DFT results

[r²SCAN] CGeSi₈ in R3m: bulk modulus B = 101 GPa
[GGA-PBEsol] AuPd₂Te₆ in P3̄1m, (0001) in-plane biaxial strain of -2.4%: atomic volume = 23.9 Å3/atom
[GGA-PBEsol] NaNbO₃ in P4mm: calculated E_g (direct) = 2.578 eV; vs observed: NaNbO3 (Pbcm): smallest direct gap 4.45 eV (295 K, spectroscopic ellipsometry)
[HSE] CsMgAlP2 in C2/m: calculated E_g (direct) = 2.383 eV